monoclinic HfTi2Zn2Al2 (space group No. 12), (001) biaxial strain, ε = +2.25%
functional: HSE06
volume per atom: 17.0 Å³ per atom

rhombohedral HgZnSe2 (space group No. 160)
functional: Stillinger-Weber (force field)
volume per atom: 25.3 Å³ per atom

hexagonal titanium(IV) sulfide (TiS2) (space group No. 194)
functional: r2SCAN+D3(BJ)
volume per atom: 19.2 Å³ per atom
measured: TiS2 (C2/m): volume 39.12 Å³/atom (diffraction)

Bi2S3 (space group Pccn)
functional: r²SCAN
volume per atom: 29.2 Å³ per atom
measured: Bi2S3 (Pnma): volume 25.35 Å³/atom (diffraction)